Compound & Symmetry & System & Method & Result & measured \\
\hline
perovskite terbium scandate & - & - & DFT-LDA & lattice constant a 5.656 Å; lattice constant b 7.780 Å; lattice constant c 5.356 Å & a = 5.723 Å (Pbnm b, on the paper's own axes) \\
monoclinic caustic potash (KOH) & P2$_{1}$/c & - & DFT (PBEsol) & lattice constant a 5.478 Å; lattice constant b 3.940 Å; lattice constant c 7.844 Å; cell angle β 111.08 degrees & a = 5.947 Å (77 K, neutron powder diffraction, on the paper's own axes) \\
antifluorite dipotassium monoxide & - & - & HSE06+D3 & lattice constant a 6.238 Å & a = 6.44 Å (fluorite, X-ray diffraction) \\
tetragonal potassium tetrahydridoborate & - & - & optB86b-vdW & lattice constant a 4.653 Å; lattice constant c 6.518 Å & a = 4.7, c = 6.598 Å (10 K, X-ray powder diffraction) \\
chalcopyrite ZnGeAs2 & I-42d & - & r2SCAN-L & lattice constant a 5.703 Å; lattice constant c 11.258 Å & a = 5.67 Å (chalcopyrite, X-ray diffraction) \\
tetragonal Al1 Re2 & I4/mmm & - & revPBE & lattice constant a 3.007 Å; lattice constant c 9.690 Å & a = 2.98, c = 9.58 Å (powder) \\
antifluorite dimagnesium stannide & - & - & RPBE & lattice constant a 6.885 Å & a = 6.75 Å (300 K) \\
rock-salt thulium(II) telluride & - & 4f electrons treated as valence & BLYP & lattice constant a 6.456 Å & a = 6.354 Å (rocksalt) \\
gamma-copper monobromide & - & - & LAK & lattice constant a 5.779 Å & a = 5.691 Å (sphalerite, 298 K) \\
Heusler-type trimanganese silicide & - & - & optB86b-vdW & lattice constant a 5.586 Å & a = 5.72 Å (cubic AlFe3-type, powder, 300 K, X-ray diffraction) \\
C40 vanadium disilicide & P6$_{4}$22 & - & RPBE & lattice constant a 4.593 Å; lattice constant c 6.399 Å & a = 4.571, c = 6.372 Å \\
trigonal caesium hexafluorohafnate (Cs$_{2}$HfF$_{6}$) & P$\bar{3}$m1 & - & AM05 & lattice constant a 6.437 Å; lattice constant c 5.165 Å & a = 6.39, c = 5 Å (hexagonal, powder, X-ray diffraction card) \\
HgTe & F-43m & - & PBE0 & lattice constant a 6.557 Å & a = 6.43 Å (300 K) \\
orthorhombic Gd1 Ni1 & Cmcm & - & DFT (r2SCAN) & lattice constant a 3.773 Å; lattice constant b 10.360 Å; lattice constant c 4.166 Å & a = 3.778, b = 10.365, c = 4.221 Å (diffraction, on the paper's own axes) \\
monoclinic O11 Pr2 Te4 & C2/c & - & rev-vdW-DF2 & lattice constant a 12.737 Å; lattice constant b 5.257 Å; lattice constant c 16.381 Å; cell angle β 106.29 degrees & - \\
bixbyite-type dithulium trisulfide & - & - & BEEF-vdW & lattice constant a 12.585 Å & a = 12.489 Å (diffraction) \\
Heusler Ni$_{2}$TiIn & - & - & DFT-LDA & lattice constant a 5.970 Å & a = 6.099 Å (Cu2MnAl type) \\
2H-WSe2 & P63/mmc & - & r2SCAN0 & lattice constant a 3.285 Å; lattice constant c 13.756 Å & a = 3.28 Å \\
CsCl-type TmAu & - & - & B3LYP & lattice constant a 3.582 Å & a = 3.516 Å (CsCl type, 298 K) \\
jeppeite (potassium hexatitanate) & C2/m & - & DFT (r2SCAN) & lattice constant a 15.674 Å; lattice constant b 3.791 Å; lattice constant c 9.148 Å; cell angle β 99.82 degrees & - \\
NdAlGe & I41md & - & PBE0 & lattice constant a 4.253 Å; lattice constant c 14.641 Å & a = 4.224, c = 14.624 Å (tetragonal LaPtSi type, 4.8 K, single crystal neutron diffraction) \\
colquiriite lithium calcium aluminium fluoride & - & - & RPBE & lattice constant a 5.172 Å; lattice constant c 9.905 Å & a = 5.008, c = 9.643 Å \\
A15 trivanadium silicide & Pm$\bar{3}$n & - & PBE0 & lattice constant a 4.661 Å & a = 4.71 Å (A15, Cr3Si type) \\
Cr2N & P-31m & - & revPBE+D3 & lattice constant a 4.718 Å; lattice constant c 4.400 Å & a = 4.759 Å (hexagonal) \\
rhombohedral trinickel disulphide (Ni$_{3}$S$_{2}$) & R32 & - & revPBE & lattice constant a 5.762 Å; lattice constant c 7.193 Å & a = 5.741, c = 7.139 Å (heazlewoodite) \\
monoclinic Ag2 Ge1 In2 Se6 & Cc & - & DFT (r2SCAN) & lattice constant a 12.887 Å; lattice constant b 7.596 Å; lattice constant c 12.815 Å; cell angle β 109.43 degrees & a = 12.692, b = 7.492, c = 12.644 Å (on the paper's own axes) \\
galena (PbS) & Fm-3m & - & PBE+D3 & lattice constant a 5.933 Å & a = 5.94 Å (295 K, synchrotron X-ray powder diffraction) \\
tetragonal lanthanum copper oxysulfide (LaCuOS) & P4/nmm & - & DFT-LDA & lattice constant a 3.899 Å; lattice constant c 8.299 Å & a = 4, c = 8.53 Å \\
phenacite-type zinc orthogermanate & - & - & r2SCANh & lattice constant a 14.218 Å; lattice constant c 9.497 Å & a = 14.233, c = 9.526 Å (undoped, XRD Rietveld refinement) \\
orthorhombic Cu2 Y1 & Imma & - & HSEsol & lattice constant a 4.408 Å; lattice constant b 6.724 Å; lattice constant c 7.075 Å & a = 4.308, b = 6.891, c = 7.303 Å (diffraction, on the paper's own axes) \\
sulvanite (Cu$_{3}$VS$_{4}$) & - & - & HSEsol & lattice constant a 5.372 Å & a = 5.38 Å (H2_4, diffraction) \\
rock-salt uranium(III) nitride & - & - & revPBE & lattice constant a 4.889 Å & a = 4.89 Å (rocksalt, 300 K) \\